Calculations on Cu2Sb-type manganese aluminum germanide (space group P4/nmm) (-1% uniaxial strain along [001]) with r²SCAN yield a magnetization M of 0.78 μB/atom. Measurements on MnAlGe (P4/nmm) find a net moment of 0.567 μB/atom (extrapolated to 0 K, by magnetisation measurements, on a single crystal).

Calculations on monoclinic InGa$_3$Te$_{10}$ (space group Cm) with PET-MAD-S 1.6+D3(BJ) (machine-learned potential) yield an incompressibility of 18 GPa.

With r²SCAN, we obtain for orthorhombic Bi$_2$OSe$_2$ (space group Cmc2$_1$) (remark: without LO-TO splitting) a highest optical phonon frequency at Γ of 474 1/cm.

Calculations on tetragonal Y$_4$NS$_3$ (space group I4/mmm) with r²SCAN yield a phonon-limited basal-plane resistivity at room temperature of 32.83 μΩ·cm, a c-axis ρ$_e$-ph at room temperature of 46.26 μΩ·cm, a λ$_{ep}$ of 0.721 and a conduction-electron mean free path at room temperature of 4.451 nm.

Calculations on tetragonal Pb$_2$SeTe (space group P4/nmm) (+1.6% biaxial strain in the (001) plane) with SOGGA yield a volume of 31.5 Å³ per atom.

Calculations on rhombohedral Pb$_3$Sn$_2$Se$_4$Te (space group R3m) with LAK yield a conduction-band effective mass of 0.18 mₑ.

Calculations on hexagonal Sc$_2$TeSe (space group P6$_3$/mmc) with rev-vdW-DF2 (remark: doubtful: it includes the strain energy of another functional's geometry) yield a formation enthalpy of -1.48 eV atom⁻¹.

With mBEEF, we obtain for ScHfIrCu (space group F-43m) a volume of 16.7 Å³ per atom.

Calculations on trigonal WSi$_5$C$_6$ (space group P3m1) with PBEsol+SOC yield a near-Fermi-level density of states (DOS, window half-width ≈ 0.4 eV) of 0.175 states/eV per atom.

With HSE, we obtain for CdGePBi (space group I212121) a volume of 27.9 Å³ per atom.

With rev-vdW-DF2, we obtain for orthorhombic BaTl$_2$ (space group Imma) a near-Fermi-level density of states (DOS, window half-width ≈ 0.2 eV) of 0.310 states/eV per atom.

With DD-PBE0, we obtain for monoclinic sodium azide a calculated lowest direct bandgap of 7.895 eV.